Sr3Co2O5Cl2 (Imm2, No. 44) by r2SCAN+U (remark: without LO-TO splitting) => highest zone-center phonon 714 cm⁻¹
AgHgVO4 (C2) by DFT (r2SCAN) (remark: has imaginary modes; without LO-TO splitting) => highest zone-center phonon 862 cm⁻¹
double perovskite Ca2GaTaO6 by DFT (r2SCAN) (remark: without LO-TO splitting) => highest zone-center phonon 827 cm⁻¹
Zn3MnF8 (Cm, No. 8) by r2SCAN+U (remark: without LO-TO splitting) => highest zone-center phonon 568 cm⁻¹
BiScTe3 (R3m, No. 160) by r2SCAN+rVV10 (remark: without LO-TO splitting) => highest zone-center phonon 234 cm⁻¹
Sr5Bi3F (I4/mcm, No. 140) by r2SCAN+rVV10 (remark: without LO-TO splitting) => highest zone-center phonon 267 cm⁻¹
MgInGaO4 (R3m, No. 160) by DFT (r2SCAN) (remark: without LO-TO splitting) => highest zone-center phonon 669 cm⁻¹
SrPdCd2 (Cmcm, No. 63) by DFT (r2SCAN) (remark: without LO-TO splitting) => highest zone-center phonon 144 cm⁻¹
Sr2GeS8O28 (P21/c, No. 14) by DFT (r2SCAN) (remark: without LO-TO splitting) => highest zone-center phonon 1436 cm⁻¹
AgCr2S4 (Fd-3m, No. 227) by DFT (r2SCAN) (remark: without LO-TO splitting) => highest zone-center phonon 369 cm⁻¹
Ca2NbMoO6 (C2/m) by r2SCAN+U (remark: without LO-TO splitting) => highest zone-center phonon 792 cm⁻¹
Hg3(PO4)Cl (P213, No. 198) by DFT (r2SCAN) (remark: has imaginary modes; without LO-TO splitting) => highest zone-center phonon 1039 cm⁻¹
K3LuV2O8 (P-3m1, No. 164) by DFT (r2SCAN) (remark: without LO-TO splitting) => highest zone-center phonon 967 cm⁻¹
KCN (Pmmn, No. 59) by DFT (r2SCAN) (remark: without LO-TO splitting) => highest zone-center phonon 2141 cm⁻¹
CH4LiN3 (P21/c) by r2SCAN+rVV10 (remark: without LO-TO splitting) => highest zone-center phonon 3471 cm⁻¹
BaBi2F8 (C2/m) by DFT (r2SCAN) (remark: without LO-TO splitting) => highest zone-center phonon 420 cm⁻¹
As2O3 (P21, No. 4) by r2SCAN+rVV10 (remark: without LO-TO splitting) => highest zone-center phonon 836 cm⁻¹; vs observed: As2O3 (P21/c): highest zone-centre phonon = 814 cm⁻¹ (Raman)
W2MoSe4S2 (P3m1, No. 156) by r2SCAN+rVV10 (remark: without LO-TO splitting) => highest zone-center phonon 425 cm⁻¹
Mg(NH3)2Br2 (Pnma) by r2SCAN+rVV10 (remark: without LO-TO splitting) => highest zone-center phonon 3521 cm⁻¹
Ni2P (P-62m, No. 189) by DFT (r2SCAN) (remark: without LO-TO splitting) => highest zone-center phonon 416 cm⁻¹
CaMoO4 (I41/amd, No. 141) by DFT (r2SCAN) (remark: without LO-TO splitting) => highest zone-center phonon 946 cm⁻¹; vs observed: CaMoO4 (I41/a): highest zone-centre phonon = 877 cm⁻¹ (Raman spectroscopy)
orthorhombic Ba2YCu3O7 by DFT (r2SCAN) (remark: without LO-TO splitting) => highest zone-center phonon 576 cm⁻¹
SrNb5O8 (P4/m, No. 83) by DFT (r2SCAN) (remark: without LO-TO splitting) => highest zone-center phonon 600 cm⁻¹
Mg3Co2O7 (Cmc21, No. 36) by r2SCAN+U (remark: without LO-TO splitting) => highest zone-center phonon 678 cm⁻¹
Cu3V2O9(O2) (C2/m) by DFT (r2SCAN) (remark: has imaginary modes; without LO-TO splitting) => highest zone-center phonon 1591 cm⁻¹
scheelite ZrGeO4 by DFT (r2SCAN) (remark: without LO-TO splitting) => highest zone-center phonon 794 cm⁻¹; vs observed: highest zone-centre phonon = 802 cm⁻¹ (powder, Raman spectroscopy)
elpasolite Cs2NaUCl6 by r2SCAN+U (remark: has imaginary modes; without LO-TO splitting) => highest zone-center phonon 279 cm⁻¹
Pt3Bi2S2 (I213, No. 199) by DFT (r2SCAN) (remark: without LO-TO splitting) => highest zone-center phonon 352 cm⁻¹
Ba3Al2As4 (Pnma, No. 62) by r2SCAN+rVV10 (remark: without LO-TO splitting) => highest zone-center phonon 375 cm⁻¹
Bi3InSn2Se8 (C2/m, No. 12) by r2SCAN+rVV10 (remark: without LO-TO splitting) => highest zone-center phonon 186 cm⁻¹
CoHC5O4 (C2/m) by DFT (r2SCAN) (remark: has imaginary modes; without LO-TO splitting) => highest zone-center phonon 3219 cm⁻¹
Y2As4O9 (P-1, No. 2) by DFT (r2SCAN) (remark: without LO-TO splitting) => highest zone-center phonon 845 cm⁻¹